First-principles data

GGA-PBEsol gives Al2La2S (space group R-3m) (on the lattice of La2Al2Se) a calculated energy band gap of 0.0 eV. HSE predicts that Sc2InAlN4 (space group P3m1) (at 8 GPa) has a calculated energy band gap of 2.2 eV. Experiment gives unstrained BaF2 (Fm-3m) a band gap of 10.6 eV (probably a direct gap, at 298 K, by two-photon absorption). PBE0 gives frankdicksonite (BaF2) (-2% biaxial strain in the (001) plane) a calculated energy band gap of 9.7 eV. DFT-LDA gives Al3Cu2 (space group P-3m1) (on the lattice of Pt2Al3) a calculated energy band gap of 0.0 eV. r²SCAN predicts that IrCoGe2 (space group Pmn2_1) has a calculated energy band gap of 0.0 eV. GGA-PBEsol gives SnInAuPt3 (space group P3m1) a calculated energy band gap of 0.0 eV. HSE gives CaPdAu4 (space group F-43m) a calculated energy band gap of 0.0 eV. Measurements on Ti3S (phase not stated) find a band gap of 0 eV (metallic, no gap). rev-vdW-DF2 predicts that Ti3S (space group R-3c) has a calculated energy band gap of 0.0 eV. MS2 gives AuCs2H5 (space group I4mm) a calculated energy band gap of 1.7 eV. r²SCAN gives Be5CaP4 (space group P-3m1) a calculated energy band gap of 0.8 eV. DFT-LDA gives VTaS5 (space group P-1) a calculated energy band gap of 0.0 eV. Experimentally, Bi2GeO5 (orthorhombic, Cmc21) has an optical gap of 3.35 eV (powder, nanostructure, from absorption edge near 370 nm, nanosheet microflowers, UV-vis diffuse reflectance). HSE12s predicts that Bi2GeO5 (space group Cmc2_1) has a calculated energy band gap of 3.9 eV. r²SCAN predicts that CdBeSe2 (space group Cm) (-1.5% biaxial strain in the (010) plane) has a calculated energy band gap of 2.2 eV. GGA-PBEsol predicts that GaIn3PSb3 (space group R3m) has a calculated energy band gap of 0.0 eV. HSE gives OsSi4P4 (space group P1) (-3% uniaxial strain along [010]) a calculated energy band gap of 2.0 eV. HSE predicts that CsRbTeSe (space group P3m1) has a calculated energy band gap of 1.6 eV. HSE predicts that BaCu2Al (space group R-3m) (+2.25% uniaxial strain along [0001], other dimensions held) has a calculated energy band gap of 0.0 eV. Measurements on unstrained SnCsCl3 (cubic perovskite, Pm-3m) find a band gap of 2.83 eV (powder, 300 K, UV-visible diffuse reflectance). HSE gives SnCsCl3 (space group I4/mcm) (on the lattice of CsSnBr3) a calculated energy band gap of 2.1 eV. DD-r2SCANH predicts that Mg3STe2 (space group P-3m1) (+2% biaxial strain in the (10-10) plane) has a calculated energy band gap of 1.4 eV. HSE gives GaNiP (space group F-43m) (on the lattice of NiAlP) a calculated energy band gap of 0.0 eV. DD-r2SCANH predicts that Zn4SSe2Te (space group Cm) has a calculated energy band gap of 2.4 eV. r²SCAN gives Al2BAs3 (space group P3m1) (+1% biaxial strain in the (0001) plane) a calculated energy band gap of 0.6 eV. r2SCAN+D3(BJ)-ATM gives MoCs2F5 (space group P4/mmm) (remark: not the ground state) a calculated energy band gap of 2.0 eV. r²SCAN gives InZrMg2 (space group P4/mmm) a calculated energy band gap of 0.0 eV.